First-principles data

Q: What does DFT (PBE) give for Ba2YbSbO6 (space group Fm-3m)?
A: The B_0 is 135 GPa.

Q: What does PET-OMAD-S (machine-learned potential) give for WC-type NbN?
A: The B_0 is 295 GPa.
Experiment gives NbN (hexagonal epsilon-NbN, P63/mmc) a bulk modulus of 373.3 GPa (ceramic, 300 K, ultrasonic interferometry).